Computed values

rhombohedral AlScMgO<sub>4</sub> (#160); PBEsol; cell volume per atom: 10.8 Å^3/atom
rhombohedral Ni<sub>4</sub>GeSi<sub>3</sub> (#146), +1% biaxial strain in the (0001) plane; PBE; electronic density of states near the Fermi level (within about 0.2 eV): 0.343 states/eV per atom
monoclinic HfSi<sub>3</sub>O<sub>8</sub> (#12), +1.5% shear strain between [010] and [100]; PBEsol; elastic strain energy: 1.140 meV per atom; τ: 2.744 GPa
rhombohedral NbTaLi<sub>2</sub>S<sub>6</sub> (#146), +2% biaxial strain in the (0001) plane, other dimensions held; optB86b-vdW; calculated bandgap energy: 0.94 eV
beta-GaS (#194), +3% biaxial strain in the (0001) plane; PBEsol+D3(BJ) (remark: without LO-TO splitting); highest-frequency Γ mode without LO–TO splitting: 358 1/cm [experiment: unstrained GaS (layered hexagonal, P63/mmc): highest zone-centre phonon 359 cm⁻¹ (Raman spectroscopy)]
Ga2AlN3 (Cm), +3% biaxial strain in the (100) plane; PBEsol; cell volume per atom: 11.5 Å^3/atom
TiHfS<sub>4</sub>, 2D sheet, +3% biaxial strain in its plane; PBEsol; CBM depth below vacuum: 5.70 eV
trigonal AlSc<sub>2</sub>N<sub>3</sub> (#164), P3m1 order with 33% unlike pairs; PBE0 (remark: doubtful: it includes the strain energy of another functional's geometry); total energy with respect to the P-3m1 configuration with 33% unlike-atom pairs: 0.620 meV per atom
monoclinic ZrHfO<sub>4</sub> (#7); rVV10 (remark: doubtful); direction-averaged hole mass m<sub>h</sub> (harmonic mean): 2.625 m_e
hexagonal Co<sub>6</sub>YCeB<sub>4</sub> (#191), -3% biaxial strain in the (0001) plane; PBEsol; electronic density of states near the Fermi level (within about 0.4 eV): 0.560 states/eV per atom; mean in-plane stress (negative in compression): -11.71 GPa
trigonal GaGe<sub>2</sub>SbSe<sub>5</sub> (#156); LDA (remark: doubtful: it includes the strain energy of another functional's geometry); E<sub>f</sub>: -0.28 eV/atom
Cs2SiF6 (Fm-3m), at 2.5 GPa; PBEsol; a: 8.556 Å; crystal density: 4.325 g/cm³; average nearest-neighbor distance ⟨d<sub>NN</sub>⟩: 2.013 Å; shortest Cs–X distance (X in the first shell): 3.055 Å; longest center-to-vertex distance in the Cs coordination polyhedron: 3.055 Å; volume change: -9.155 % [experiment: Cs2SiF6 (K2PtCl6 type, Fm-3m) at ambient pressure: a = 8.88 Å]
La3Si2N3O4 (Immm), +0.75% biaxial strain in the (001) plane; PBE; a: 3.669 Å; lattice parameter b: 3.755 Å; c: 21.20 Å; crystal density: 6.584 g/cm³; average nearest-neighbor distance ⟨d<sub>NN</sub>⟩: 2.107 Å; shortest Si–X distance (X in the first shell): 1.772 Å
alpha-Ga2O3 (R-3c), -2.4% biaxial strain in the (0001) plane; PET-OMat-S (machine-learned potential); elastic strain energy: 15.62 meV per atom; mean in-plane stress (negative in compression): -10.29 GPa
cubic BiAuCu<sub>2</sub> (#216); PBE; lowest zone-center optical phonon frequency (negative if imaginary): 41.12 1/cm
rhombohedral ZnSiN<sub>2</sub> (#166), -3% biaxial strain in the (0001) plane, other dimensions held; HSE06@PBE; calculated bandgap energy: 3.96 eV
tetragonal Al<sub>2</sub>AsSb (#115), +1% biaxial strain in the (001) plane; revPBE; direction-averaged hole mass m<sub>h</sub> (harmonic mean): 0.174 m_e; elastic strain energy: 1.502 meV per atom; mean in-plane stress (negative in compression): 0.877 GPa
rhombohedral CdGePBi (#160); PBEsol (remark: doubtful); electronic density of states near the Fermi level (within about 0.2 eV): 0.314 states/eV per atom
orthorhombic AlInSb<sub>2</sub> (#26); PET-OMAD-S+D3(BJ) (machine-learned potential); E<sub>f</sub>: 0.00 eV/atom
MnP-type NiSi (Pnma), -1.5% biaxial strain in the (100) plane; PBE; electronic density of states near the Fermi level (within about 0.2 eV): 0.289 states/eV per atom; elastic strain energy: 5.111 meV per atom; mean in-plane stress (negative in compression): -4.389 GPa
rhombohedral Hf<sub>2</sub>ZnMgO<sub>6</sub> (#146), +1% biaxial strain in the (11-20) plane; HSE06@PBE; calculated bandgap energy: 5.98 eV
KLaTiO4 (P4/nmm), +1.6% biaxial strain in the (001) plane, other dimensions held; PBEsol (remark: doubtful); direction-averaged hole mass m<sub>h</sub> (harmonic mean): 5.600 m_e
trigonal Ge<sub>2</sub>BiGaTe<sub>5</sub> (#156); r2SCAN+rVV10 (remark: doubtful: the cells may differ in a second way, such as a distortion that only some of them made, so their differences needn't come from the stated change); average nearest-neighbor distance ⟨d<sub>NN</sub>⟩: 2.873 Å; shortest Ga–X distance (X in the first shell): 2.781 Å; longest center-to-vertex distance in the Ga coordination polyhedron: 3.003 Å
Co3Cu2 (C2/m); PBEsol; shortest Co–X distance (X in the first shell): 2.412 Å; longest center-to-vertex distance in the Co coordination polyhedron: 2.581 Å
orthorhombic FeTeO<sub>4</sub> (#65); LDA (remark: not the ground state; doubtful); electronic density of states near the Fermi level (within about 0.4 eV): 0.517 states/eV per atom; spin polarisation near the Fermi level: -53.17 %
α-LaC<sub>2</sub>; r²SCAN; cell volume per atom: 17.1 Å^3/atom [experiment: volume 16.95 Å³/atom (diffraction)]
MoSi2-type AlCr<sub>2</sub>; PBEsol; electronic density of states near the Fermi level (within about 0.2 eV): 0.852 states/eV per atom; mean Fermi velocity ⟨v<sub>F</sub>⟩: 2.699 10⁵ m/s
orthorhombic AlGaInN<sub>3</sub> (#36), +1.5% biaxial strain in the (010) plane; PW91; CBM effective mass: 0.17 m_e
tetragonal BiMn<sub>2</sub>SrO<sub>6</sub> (#107), -3.6% uniaxial strain along [100]; r2SCAN+rVV10; electronic density of states near the Fermi level (within about 0.2 eV): 0.111 states/eV per atom; spin polarisation near the Fermi level: 100 %; maximum atom-resolved spin moment: 2.967 Bohr magnetons
cubic InBSCl<sub>4</sub> (#216); PET-MAD-S 1.6 (machine-learned potential); cell volume per atom: 25.5 Å^3/atom
BaSrF2I2 (R-3m); PBE+D3; cell volume per atom: 32.8 Å^3/atom
trigonal TiS<sub>2</sub> (#164), +3% biaxial strain in the (0001) plane; PBE+D3(BJ); cell volume per atom: 18.8 Å^3/atom [experiment: unstrained TiS2 (P-3m1): volume 19.14 Å³/atom (diffraction)]